{"formula": "anatase HfO2", "experiment": "HfO2 (P21/c): formation enthalpy -1145 kJ/mol (298 K, Barin thermochemical tables)", "xc": "GGA-PBEsol", "formation energy [eV atom⁻¹]": -3.67}
{"formula": "tetragonal Al2 Ru1", "sg": "I4/mmm", "xc": "GGA-PBEsol", "volume [Å3/atom]": 13.7}